{"compound": "Ga2Al", "space_group": "C2/m, monoclinic", "method": "HISS+SOC", "atomic volume [Å³/atom]": 17.1}
{"compound": "tetra-auricupride (AuCu)", "system": "-0.8% [001] uniaxial strain", "method": "N12", "atomic volume [Å³/atom]": 14.5, "observed": "unstrained AuCu (P4/mmm): volume 14.39 Å³/atom (diffraction)"}
{"compound": "AlO", "space_group": "I4/mmm, tetragonal", "method": "BEEF-vdW", "atomic volume [Å³/atom]": 13.1}
{"compound": "AuInSe2", "space_group": "R-3m, rhombohedral", "method": "DFT-r2SCAN", "atomic volume [Å³/atom]": 27.6}
{"compound": "cubic perovskite BaNbO3", "method": "DFT-r2SCAN", "atomic volume [Å³/atom]": 13.8, "observed": "volume 13.18 Å³/atom (diffraction)"}
{"compound": "MgScPtAu", "space_group": "F-43m", "method": "HISS", "atomic volume [Å³/atom]": 17.6}
{"compound": "WPd2", "space_group": "Immm, orthorhombic", "system": "biaxially strained by +1% in the (001) plane", "method": "PET-MAD-S 1.6 (machine-learned potential)", "atomic volume [Å³/atom]": 15.1}
{"compound": "Zr2PtPd", "space_group": "Cmmm, orthorhombic", "method": "DFT (LDA)", "atomic volume [Å³/atom]": 17.6}
{"compound": "Ba2SrPbTe4", "space_group": "P2/m, monoclinic", "method": "vdW-DF-cx", "atomic volume [Å³/atom]": 38.9}
{"compound": "Ti2CuPd5", "space_group": "I4/mmm, tetragonal", "system": "biaxially strained by -3.6% in the (001) plane", "method": "EAM (force field)", "atomic volume [Å³/atom]": 15.1}
{"compound": "Hf2ZrTiN4", "space_group": "Pmm2", "method": "DFT-PBEsol", "atomic volume [Å³/atom]": 11.1}
{"compound": "Ga2At3", "space_group": "I41/amd", "system": "-1.5% biaxial strain in the (110) plane", "method": "DFT-HSE06", "atomic volume [Å³/atom]": 37.1}
{"compound": "Ga3AlPAs3", "space_group": "Pmm2, orthorhombic", "method": "DFT-PBEsol", "atomic volume [Å³/atom]": 22.1}
{"compound": "LaCoNiAs2", "space_group": "I-4m2, tetragonal", "system": "-3% [001] uniaxial strain", "method": "DFT-HSE06", "remark": "doubtful", "atomic volume [Å³/atom]": 17.6}
{"compound": "InAl4Sb5", "space_group": "Cm", "method": "DFT-HSE06", "atomic volume [Å³/atom]": 30.4}
{"compound": "ZnGa2SnN4", "space_group": "I-4, tetragonal", "method": "DFT-r2SCAN", "atomic volume [Å³/atom]": 12.4}
{"compound": "Cd5ZnSSe5", "space_group": "R3, rhombohedral", "system": "biaxially strained by -0.5% in the (0001) plane", "method": "DFT-PBEsol", "atomic volume [Å³/atom]": 26.3}
{"compound": "MoIr3Al2", "space_group": "P4/mmm, tetragonal", "method": "optPBE-vdW", "atomic volume [Å³/atom]": 14.3}
{"compound": "VMo3", "space_group": "Fm-3m, cubic", "method": "rSCAN", "atomic volume [Å³/atom]": 15.0}
{"compound": "Y2LaNi", "space_group": "P4mm, tetragonal", "method": "r2SCAN+rVV10", "atomic volume [Å³/atom]": 27.4}
{"compound": "Ga2Se2S3", "space_group": "C2/m", "method": "HSE06+D3(BJ)", "atomic volume [Å³/atom]": 21.6}
{"compound": "Ba3ZnO4", "space_group": "R-3c, rhombohedral", "method": "DFT-r2SCAN", "atomic volume [Å³/atom]": 18.6}
{"compound": "Rb3ZnF6", "space_group": "P-1, triclinic", "method": "vdW-DF-C09", "atomic volume [Å³/atom]": 17.9}
{"compound": "InGa2P2As", "space_group": "P1, triclinic", "method": "PET-OMAD-S+D3(BJ) (machine-learned potential)", "atomic volume [Å³/atom]": 21.9}